Calculated properties

According to r2SCAN, CuAl4 (space group R-3m) (on the lattice of AgAl4) has a mean nearest-neighbour (NN) spacing of 2.729 Å and a mean Cu-site bond distance (CN = 12) of 2.753 Å. According to r²SCAN+rVV10, O<sub>4</sub>Pb<sub>3</sub>Sr (space group Pm, #6) has a V/N of 18.1 Å^3/atom. According to HSE06, ordered Cs<sub>0.5</sub>Rb<sub>0.5</sub>CdSb (space group P4mm, #99) (remark: doubtful: it includes the strain energy of another functional's geometry) has an enthalpy of formation of -0.46 eV atom⁻¹. According to MS-B86bl, CNb<sub>2</sub> (space group P-3m1, #164) ((10-10)-plane biaxial strain: +0.8%) has a density of states within about 0.2 eV of the Fermi energy of 0.384 states/eV per atom, a Fermi-surface average of v<sub>F</sub> of 3.243 10⁵ m/s, a strain energy per atom of 1.903 meV atom⁻¹ and an average in-plane stress (σ<sub>xx</sub> + σ<sub>yy</sub>)/2 (tensile > 0) of 2.820 GPa. At the PBEsol level, BPSi<sub>2</sub> (space group I-42d, #122) shows a lowest optical phonon frequency at Γ (imaginary shown as negative) of 195.2 cm⁻¹, an average κ<sub>L</sub> at room temperature of 140.3 W/(m K), a κ<sub>L</sub> (⊥ c, 300 K) of 140.1 W/(m K), a lattice thermal conductivity in the c direction at room temperature of 140.7 W/(m K) and an isotopically pure lattice thermal conductivity κ<sub>pure</sub> at room temperature, averaged over x, y and z of 149.8 W/(m K). According to PBEsol, CaO<sub>6</sub>Ru<sub>2</sub> (space group P-31m, #162) (remark: without LO-TO splitting) has a highest optical phonon frequency at Γ of 634 cm⁻¹. According to LDA, F<sub>6</sub>NaTa (space group Fm-3m, #225) has a B<sub>0</sub> of 33 GPa. Measurements on it find a bulk modulus of 14.47 GPa (high-pressure powder diffraction). At the WC level, InNi<sub>2</sub>Si<sub>2</sub> (space group I4/mmm, #139) (using the MgNi<sub>2</sub>Si<sub>2</sub> cell parameters) shows a computed VBM–CBM gap of 0.00 eV.